Computed values

ordered TiTe2.5Se0.5 [Pm, #6] | rVV10 | volume: 27.1 Å³ per atom
calcium titanium nitride Ca4TiN4 [P-1, #2] | r2SCAN+rVV10 | volume: 15.5 Å³ per atom [measured: volume 15.77 Å³/atom (diffraction)]
barium calcium silicide BaCa2Si6 [R-3, #148] | PET-OMAD-S (machine-learned potential) | volume: 22.2 Å³ per atom
GeSe2 [R-3m] | r2SCAN+rVV10 (remark: doubtful: it relaxed to a cell whose proportions differ from the given one's by over 8%) | volume: 23.5 Å³ per atom